LDA run on Hf2Zr2C3N (space group R-3m), (11-20) surface, 4.9 Å film finished: workfunction = 3.33 eV
PBE run on Cd3Mg3Te5Se (space group Cm) finished: orientationally averaged effective hole mass (harmonic average) = 0.396 mₑ, enthalpy of mixing ΔH_mix from the P31m end members Cd6Te5Se and Mg6Te5Se = 10.02 meV per atom
PET-MAD-S 1.6 (machine-learned potential) run on AlGa2In3P6 (space group P3m1) finished: Hill-averaged shear modulus GH = 37.94 GPa, Hill-averaged Young's modulus = 96.60 GPa, elastic constant C11 = 127.1 GPa, elastic constant C12 = 45.77 GPa, elastic constant C13 = 37.02 GPa, elastic constant C33 = 144.7 GPa
revTPSS run on Ni6Ca2P5 (space group I4/mmm), substitutional arsenic impurity at the phosphorus site (site 1 of 3), 20% As finished: DOS within ~0.4 eV of EF = 0.566 states/eV per atom
PBE+D3(BJ) run on MoSSe (space group P-3m1) finished: lattice parameter along the a axis = 3.211 Å, unit-cell parameter c = 12.40 Å
HSE06@PBE run on BiSbTe3 (space group P2/m), two-dimensional structure, 1 layer finished: calculated min. direct gap = 1.387 eV
HSE03 run on berndtite (tin(IV) sulfide) (space group P-3m1), two-dimensional structure, 1 layer finished: calculated VBM–CBM gap = 2.21 eV; vs observed: SnS2 (P-3m1): band gap = 2.27 eV (monolayer)
PET-OMat-S (machine-learned potential) run on ordered Ge0.25Si0.75 (space group Cm) finished: Hill-averaged shear modulus GH = 57.03 GPa, Hill-averaged Young's modulus = 138.1 GPa, Poisson's ratio (Voigt–Reuss–Hill average) = 0.211, isotropic aggregate VP = 7.109 km s⁻¹, speed of sound (shear waves, polycrystal) = 4.302 km s⁻¹, Debye temperature derived from elastic moduli = 512.0 K
PBE run on RuNiAl2 (space group Fm-3m), Ga substituting for Al, 1 in 16 finished: DOS within ~0.4 eV of EF = 0.366 states/eV per atom
PBE run on AlB2P2Sb(11-20) surface (space group P3m1), 5.4 Å film finished: ionization energy = 4.66 eV
LAK run on Mg2Ge3O8, thin film exposing the (100) face, about 10 Å thick (on the ordered crystal's own axes), with Sn for the outermost Mg finished: conduction band minimum below the vacuum level = 2.35 eV
PBE run on zirconium(IV) nitride (space group I-43d), neutral vacancy on the zirconium sublattice, 28-atom cell finished: total magnetization of the cell = 4 μ_B, largest local spin magnetic moment μ_spin = 0.442 μ_B
BLYP run on PtRbCsI6 (space group F-43m) (remark: doubtful) finished: orientationally averaged effective hole mass (harmonic average) = 0.963 mₑ
PBEsol run on VNbN2 (space group P3m1) finished: lattice parameter along the a axis = 3.069 Å, unit-cell parameter c = 5.690 Å, mass density = 6.147 g/cc, average nearest-neighbor distance ⟨dNN⟩ = 1.892 Å, shortest interatomic contact = 1.822 Å
PBE+U run on SbFeO3 (space group R3c), neutral Sb vacancy, 30-atom cell (remark: doubtful: the moment doesn't fit the electron count, so bands are partly filled on this k-mesh) finished: total magnetization of the cell = 0.890 μ_B, largest local spin magnetic moment μ_spin = 3.840 μ_B
r2SCAN+rVV10 run on PtTe (space group R-3m) finished: lattice parameter along the a axis = 3.969 Å, unit-cell parameter c = 20.25 Å; vs observed: a = 3.953, c = 19.794 Å (single crystal, 200 K, single-crystal X-ray diffraction)
HSEsol run on SnGeSiN4 (space group Pm), Al substituting for Sn (site 1 of 2), 1 in 4 finished: calculated largest eigenvalue gap in the neighborhood of the Fermi level = 2.339 eV, calculated HOMO-LUMO gap = 0.000 eV, largest local spin magnetic moment μ_spin = 0.206 μ_B
RPBE run on GaMoSi (space group P3_212) finished: DOS within ~0.2 eV of EF = 0.515 states/eV per atom
HSE03 run on GaS, Sn substituting for Ga in a sheet, 1 in 18 finished: ionization energy = 4.38 eV
PBE run on CuLaO2, thin film exposing the (11-20) face, about 8 Å thick, with Al for the outermost La finished: ionization energy = 5.34 eV
optB88-vdW run on Mo4Re (space group C2/m), (100) surface, 19.1 Å film finished: workfunction = 3.86 eV
PBEsol run on LiCsS (space group P6_3/mmc) finished: calculated min. direct gap = 2.319 eV
rVV10 run on VTa2CN2(010) surface (space group Amm2), 17.8 Å film finished: DOS within ~0.2 eV of EF = 0.482 states/eV per atom
PET-OMAD-S+D3(BJ) (machine-learned potential) run on Y2GeI2 (space group R-3m), neutral vacancy on the iodine sublattice, 35-atom cell, from the pure elements finished: ΔEf = 3.60 eV
PBE run on Ba2FeTaO6 (space group P4/mmm) (remark: not the ground state) finished: DOS within ~0.4 eV of EF = 0.194 states/eV per atom, DOS spin polarization near EF = -48.83 %, largest local spin magnetic moment μ_spin = 3.480 μ_B
rev-vdW-DF2 run on I-Cu2WS4 (space group I-42m), sheet, 4 layers finished: ionization energy = 5.87 eV
SevenNet-0 (machine-learned potential) run on Ag4BrCl3 (space group Pm-3m) finished: volume = 23.0 Å³/atom
PBE run on aluminum oxide(11-20) surface (space group R-3), 9.6 Å film finished: calculated VBM–CBM gap = 3.77 eV; vs observed: bulk Al2O3 (phase not stated): band gap = 8.8 eV (direct)
PBEsol run on ordered Na0.5Li0.5NbO3 (space group R3), neutral sodium-on-lithium antisite, 40-atom cell, from the pure elements finished: ΔEf = 0.38 eV
SevenNet-0 (machine-learned potential) run on Nb2CrCN2 (space group Imm2) finished: volume = 10.5 Å³/atom
revPBE run on ZnCa2N2 (space group I4/mmm), neutral vacancy on the nitrogen sublattice, 25-atom cell, from the pure elements (remark: doubtful: it includes the strain energy of another functional's geometry) finished: ΔEf = 1.14 eV
r2SCAN run on L10 GaMn(110) surface (space group P4/mmm), 3.8 Å film finished: DOS within ~0.2 eV of EF = 0.634 states/eV per atom, DOS spin polarization near EF = -31.46 %, largest local spin magnetic moment μ_spin = 3.909 μ_B